First-principles data

Co2FeNi3 intermetallic in P4/mmm, tetragonal
functional: PBEsol
theoretical energy gap: 0.00 eV

Ag2Au6GeSb in C2, monoclinic
functional: HISS
theoretical energy gap: 0.00 eV

Rh4NiPdZn6 intermetallic in I4/mmm, tetragonal
functional: r2SCAN
theoretical energy gap: 0.00 eV

cesium rubidium gadolinium sulfide CsRb3Gd4S8 in R-3m, rhombohedral
functional: HSE12
theoretical energy gap: 3.24 eV

NiAs-type MgTe, uniaxially strained by -1% along [1-100]
functional: SCAN0
theoretical energy gap: 2.48 eV
measured: unstrained MgTe (phase not stated): band gap 3.6 eV

Sc2GeS4 in Fd-3m
functional: HSE06
theoretical energy gap: 1.51 eV

Ti2Co3Ga intermetallic in R-3m, rhombohedral
functional: HSE06
theoretical energy gap: 0.00 eV

Y8AlSb3Te4 in R-3m, rhombohedral
functional: GAM
theoretical energy gap: 0.00 eV

hafnium titanium silicide HfTiSi in P4/nmm, tetragonal
functional: HSEsol
theoretical energy gap: 0.00 eV

beta-SnS, (010)-plane biaxial strain: +2%
functional: r2SCAN
theoretical energy gap: 0.91 eV
measured: unstrained SnS (orthorhombic, Pnma): band gap 1.08 eV

IrNi3Au6Al2 intermetallic in P3m1, trigonal
functional: HSE06
theoretical energy gap: 0.00 eV

Ti2ZrSe5Te in P3m1, trigonal, (0001)-plane biaxial strain: +3%, cell clamped out of plane
functional: optPBE-vdW
theoretical energy gap: 0.00 eV

hafnium zirconium niobium oxide Hf2ZrNbO8 in C2/m, monoclinic
functional: MS2
theoretical energy gap: 0.00 eV

tantalum palladium silicide Ta2PdSi2 in P4/mbm, tetragonal, lattice parameters set to Hf2PdSi2 values
functional: r2SCAN
theoretical energy gap: 0.00 eV

AuSb3O6 in P2/m, at 10 GPa
functional: r2SCANh
theoretical energy gap: 1.35 eV

NiSeBr in C2/m, monoclinic
functional: HLE16
theoretical energy gap: 0.26 eV

Pt3Ni3Mg2 in Pmmm, on the lattice of Pt3Ni3Zn2
functional: HSE06
theoretical energy gap: 0.00 eV

GeCu2O4 in C2/c, monoclinic, (110)-plane biaxial strain: -0.5%
functional: HSE06
theoretical energy gap: 3.17 eV

silver sodium chloride AgNa4Cl5 in Immm, orthorhombic
functional: LDA
theoretical energy gap: 2.54 eV

Rb2MoOCl5 in I4mm
functional: HSE06
theoretical energy gap: 2.66 eV

scandium thallium selenide ScTlSe2 in R-3m, rhombohedral
functional: HSE06
theoretical energy gap: 1.10 eV

titanium tantalum germanide TiTa2Ge2 in P4/mbm, tetragonal, under +2.25% shear between [001] and [100]
functional: r2SCAN
theoretical energy gap: 0.00 eV

Ti3TaMn4 in Fmmm
functional: r2SCAN+rVV10
theoretical energy gap: 0.00 eV

strontium calcium yttrium oxide SrCaY4O8 in Amm2, orthorhombic
functional: M06-SX
theoretical energy gap: 5.16 eV

C4H6O2 in P2_1/c, monoclinic
functional: LMBJ
theoretical energy gap: 4.77 eV

barium strontium magnesium telluride BaSr2MgTe4 in Imma, orthorhombic
functional: r2SCAN
theoretical energy gap: 1.96 eV

tantalum gallium carbide Ta3GaC2 in P6_3/mmc, hexagonal
functional: revTPSS
theoretical energy gap: 0.00 eV

SrNbNO2 in Ima2, orthorhombic, at 15 GPa
functional: HSE06
remark: doubtful: two programs disagree under PBEsol
theoretical energy gap: 2.23 eV
measured: SrNbNO2 (perovskite, I4/mcm) at ambient pressure: band gap 1.8 eV (powder, UV-vis diffuse reflectance spectroscopy)

Mg2FePN4 in Fmm2, orthorhombic
functional: vdW-DF-C09
theoretical energy gap: 0.00 eV

Tl4SiC4 in P6_3mc, hexagonal
functional: HSE06
theoretical energy gap: 0.00 eV

GeH3Cl in Cmc2_1, orthorhombic, (001)-plane biaxial strain: +1%
functional: LDA
theoretical energy gap: 4.38 eV

ZrSeHBr in R3m, rhombohedral
functional: HSE06+D3(BJ)
theoretical energy gap: 2.48 eV